{"formula": "Ir2Na2O7", "sg": "I41md", "case": "(103) facet", "xc": "r²SCAN", "surface energy [J/m²]": 0.99}
{"formula": "ordered In0.75Ga0.25N", "sg": "Cm", "xc": "r²SCAN+rVV10", "bulk modulus [GPa]": 153}
{"formula": "Rh2Ir2Pt4P3", "sg": "I41md", "xc": "r²SCAN", "shear modulus [GPa]": 77, "Young's modulus [GPa]": 211}
{"formula": "PbO2", "sg": "P21/c", "experimental value": "PbO2 (P42/mnm): volume 13.87 Å³/atom (diffraction)", "xc": "r²SCAN", "volume [Å³ per atom]": 13.8}
{"formula": "OsCeBa2O6", "sg": "Fm-3m", "xc": "r²SCAN", "largest atomic moment [μB]": 0.98, "magnetisation [T]": 0.00, "lead of parallel spins over the best other order [meV per magnetic atom]": -19}
{"formula": "Nb16RbSi4Te16", "sg": "P4/m", "xc": "r²SCAN+rVV10", "density [g/cm³]": 5.91, "energy above competing phases [meV/atom]": -16, "cohesive energy [eV/atom]": 5.30, "states at Fermi level [per eV per atom]": 0.12}
{"formula": "Li5W3O12H", "sg": "P-1", "xc": "r²SCAN", "shear modulus [GPa]": 15, "Young's modulus [GPa]": 40}
{"formula": "CdAgSr2BaS3F3", "sg": "P-4m2", "xc": "r²SCAN", "volume [Å³ per atom]": 20.8}
{"formula": "Ta16CrAl7O48", "sg": "Cmmm", "xc": "r²SCAN", "largest atomic moment [μB]": 2.44, "magnetisation [T]": 0.00, "lead of parallel spins over the best other order [meV per magnetic atom]": -48}
{"formula": "WFeIr2", "sg": "Cmcm", "case": "(110) surface", "xc": "r²SCAN", "surface energy [J/m²]": 2.76}
{"formula": "Pd2Sr3B2ON2", "sg": "I4/mmm", "xc": "r²SCAN+rVV10", "shear modulus [GPa]": 60, "Young's modulus [GPa]": 153}
{"formula": "ordered GaSb0.75As0.25", "sg": "Pmn21", "xc": "r²SCAN+rVV10", "formation energy [eV per atom]": -0.24}
{"formula": "Li3Ta8Ir8Ga3Sn5", "sg": "R3m", "xc": "r²SCAN", "computed least direct gap [eV]": 1.02}
{"formula": "NiKPO4", "sg": "Pna21", "xc": "r²SCAN+U", "density [g/cm³]": 3.26, "energy above competing phases [meV/atom]": 28}
{"formula": "SnBe7Cu16GeSi7Te32", "sg": "P-42m", "xc": "HSEsol", "volume [Å³ per atom]": 25.3}
{"formula": "Sn3Ag5PtLi3", "sg": "P3m1", "xc": "r²SCAN", "volume [Å³ per atom]": 17.6}
{"formula": "ScV2N", "sg": "P4/nmm", "xc": "r²SCAN", "volume [Å³ per atom]": 12.7}
{"formula": "ZnNi2Mg3La3", "sg": "P-62m", "case": "(0001) facet, no spin", "xc": "GGA-PBEsol", "surface energy [J/m²]": 1.00}
{"formula": "Mo6Mg4O15", "sg": "Fmm2", "xc": "a switching path (energies and Berry phases in r²SCAN)", "ideal switching field [MV/cm]": 91.2}
{"formula": "Mo3Al2O12", "sg": "Ia-3d", "xc": "r²SCAN+U+rVV10", "volume [Å³ per atom]": 13.8}
{"formula": "TaHfAlO6", "sg": "Pbcn", "xc": "r²SCAN", "bulk modulus [GPa]": 247}
{"formula": "Fe2CrV3O12", "sg": "P-1", "xc": "r²SCAN+U", "largest atomic moment [μB]": 3.95, "magnetisation [T]": 0.00, "lead of parallel spins over the best other order [meV per magnetic atom]": -14}
{"formula": "Gd3NiAlO7", "sg": "P63", "xc": "r²SCAN", "volume [Å³ per atom]": 12.4}
{"formula": "SiS2", "sg": "Fdd2", "experimental value": "SiS2 (Ibam): cohesive energy 4.21 eV per atom (heats of formation); SiS2 (orthorhombic, Ibam): density 2.02 g/cm³", "xc": "r²SCAN+rVV10", "density [g/cm³]": 2.16, "energy above competing phases [meV/atom]": 14, "cohesive energy [eV/atom]": 4.40}
{"formula": "NiAl2TiO6", "sg": "R3", "case": "neutral O vacancy", "xc": "r²SCAN+U", "change of the net moment by a vacancy [μB]": -2}
{"formula": "PtCeRa2O6", "sg": "P-3m1", "xc": "r²SCAN+U", "volume [Å³ per atom]": 16.0}
{"formula": "SrO", "sg": "P63/mmc", "experimental value": "SrO (Fm-3m): cohesive energy 247 kcal/mol (298 K); SrO (rock-salt, Fm-3m): density 5.1 g/cm³", "xc": "r²SCAN", "density [g/cm³]": 5.00, "energy above competing phases [meV/atom]": 53, "cohesive energy [eV/atom]": 5.24}
{"formula": "ZnMo3Si5", "sg": "Fdd2", "xc": "r²SCAN", "shear modulus [GPa]": 134, "Young's modulus [GPa]": 329}
{"formula": "TlLiNa2P2O7", "sg": "C2221", "xc": "r²SCAN+rVV10", "volume [Å³ per atom]": 12.9}
{"formula": "TiGdO3", "sg": "Pnma", "xc": "r²SCAN", "volume [Å³ per atom]": 11.7}
{"formula": "ThAl2CaO6", "sg": "P21/m", "xc": "G₀W₀@r²SCAN, before the exciton", "computed band gap by G0W0, before the exciton [eV]": 7.49}
{"formula": "Ir3YB", "sg": "Pc", "xc": "r²SCAN", "formation energy [eV per atom]": -0.72}